Crystal & Symmetry & Case & measured & Functional & Remark & Result \\
\hline
Cs3Au3Bi2 & Cmce & (021) surface & - & DFT-r2SCAN & may be polar & surface energy 0.28 J/m² \\
FeSn$_2$Ge (iron tin germanide) & P$\bar{3}$m1, trigonal & - & - & DFT-r2SCAN & - & largest atomic moment 2.30 μB; magnetisation 0.00 T; size of the spin polarisation at Fermi level 0.00 %; lead of parallel spins over the best other order -18 meV per magnetic atom \\
Ag3Cl2F & I4/mmm & - & - & DFT-r2SCAN & - & density 5.94 g/cm³; energy above competing phases 15 meV/atom; cohesive energy 2.81 eV/atom \\
Sc$_2$S$_3$ (scandium sulfide) & R$\bar{3}$, rhombohedral & compare: structure & Sc2S3 (Fddd): formation enthalpy = -1171.5 kJ/mol (298 K) & RPBE & - & volume in RPBE 22.69 Å³ per atom; formation energy in RPBE -1.840 eV per atom \\
RbFeO$_2$ (rubidium iron oxide) & Pna2$_1$, orthorhombic & - & RbFeO2 (Pbca): ordered moment = 3.925 μB (for Fe, neutron powder diffraction) & DFT-r2SCAN & - & largest atomic moment 3.48 μB; magnetisation 0.00 T; lead of parallel spins over the best other order -475.9 meV per magnetic atom \\
Au$_2$Bi$_2$YEuCeCaO$_{12}$ & P1, triclinic & - & - & DFT-r2SCAN & - & volume 14.5 Å³ per atom \\
CuFeInO4 & Cm & - & - & r2SCAN+U & - & bulk modulus 166 GPa \\
CaCd$_2$Cl$_6$ (calcium cadmium chloride) & P$\bar{3}$1m, trigonal & - & - & DFT-r2SCAN & - & volume 25.8 Å³ per atom \\
Sc$_2$Te$_2$S & Pbcn, orthorhombic & - & - & r2SCAN+rVV10 & - & magnetic moment 0.00 μB per atom \\
VSe (vanadium selenide) & R$\bar{3}$m, rhombohedral & - & - & r2SCAN+rVV10 & - & shear modulus 53 GPa; Young's modulus 133 GPa \\
intermetallic YCo & R$\bar{3}$m, rhombohedral & - & - & DFT-r2SCAN & - & volume 22.9 Å³ per atom \\
CaBa$_3$GeN$_4$ & P1, triclinic & - & - & DFT-r2SCAN & - & magnetic moment 0.00 μB per atom \\
SiB2CS2 & P3m1 & - & - & DFT-HSE06 & - & computed least direct gap 3.92 eV \\
Tc$_2$SBr$_2$Cl$_4$ & C2/m, monoclinic & (100) surface plane & - & r2SCAN+rVV10 & - & work function 6.31 eV \\
K$_4$V$_7$CuAs$_8$ (potassium vanadium copper arsenide) & C2, monoclinic & - & - & DFT-r2SCAN & - & magnetic moment 0.40 μB per atom \\
W$_2$Tc$_2$H$_3$ (tungsten technetium hydride) & Pbam, orthorhombic & - & - & DFT-r2SCAN & - & bulk modulus 315 GPa \\
PtAlNbO$_6$ (platinum aluminum niobium oxide) & P$\bar{1}$, triclinic & - & - & DFT-r2SCAN & - & volume 10.3 Å³ per atom \\
MgSiO3 & R3c & - & MgSiO3 (enstatite, Pbca): density = 3.2 g/cm³ (approximate value) & DFT-r2SCAN & - & density 3.99 g/cm³; cohesive energy 5.83 eV/atom \\
rock-salt NbC & Fm$\bar{3}$m, cubic & - & volume = 11.16 Å³/atom (diffraction) & DFT-r2SCAN & - & volume 11.2 Å³ per atom \\
hexagonal NiSe & - & - & - & r2SCAN+rVV10 & - & computed least direct gap 0.50 eV \\
SmCr$_2$Si$_2$ (samarium chromium silicide) & I4/mmm, tetragonal & - & - & DFT-r2SCAN & 4f moments left out & magnetic moment 0.00 μB per atom \\
AsTeO$_4$Br & P$\bar{1}$, triclinic & - & - & r2SCAN+rVV10 & - & volume 16.9 Å³ per atom \\
CoAl2TiO6 & P63mc & - & - & r2SCAN+U & - & magnetic moment 0.00 μB per atom \\
Nb3MnP4 & Pnnm & - & - & r2SCAN+rVV10 & - & density 5.99 g/cm³; energy above competing phases 99 meV/atom; cohesive energy 5.64 eV/atom; states at Fermi level 0.42 per eV per atom \\
skutterudite RhSb$_3$ & - & treated as non-magnetic & RhSb3 (Im-3): formation enthalpy = -140 kJ/mol (give or take 0.022, by direct synthesis calorimetry) & r2SCAN+rVV10 & - & formation energy -0.44 eV per atom \\
Ca$_5$Nb$_3$O$_{12}$ (calcium niobium oxide) & P2$_1$/c, monoclinic & - & - & DFT-r2SCAN & - & formation energy -3.19 eV per atom \\
BaNi2SiO6 & R-3m & - & - & r2SCAN+U & the magnetic order is undecided & largest atomic moment 1.68 μB; magnetisation 0.04 T; size of the spin polarisation at Fermi level 55 %; lead of parallel spins over the best other order -4 meV per magnetic atom \\
TiBO$_3$ & C2/c, monoclinic & - & - & DFT-r2SCAN & not an altermagnet & spin polarisation of a current along its best direction 0.00 %; largest altermagnetic splitting 0.00 eV; mean altermagnetic splitting 0.000 eV \\
CoPd$_2$Te$_2$ (cobalt palladium telluride) & Ibam, orthorhombic & - & - & isotropic Eliashberg theory in PBEsol & - & superconducting temperature by isotropic Eliashberg theory 0.0 K \\
hexagonal NiTe & - & - & bulk modulus = 103 GPa & DFT-r2SCAN & - & bulk modulus 107 GPa \\
Cu$_2$Ga$_2$O$_5$ (copper gallium oxide) & P$\bar{1}$, triclinic & - & - & DFT-r2SCAN & - & largest atomic moment 0.61 μB; magnetisation 0.00 T; lead of parallel spins over the best other order -50 meV per magnetic atom \\
V$_4$SbTe$_3$ & P6$_3$/mmc, hexagonal & - & - & r2SCAN+rVV10 & - & volume 22.0 Å³ per atom \\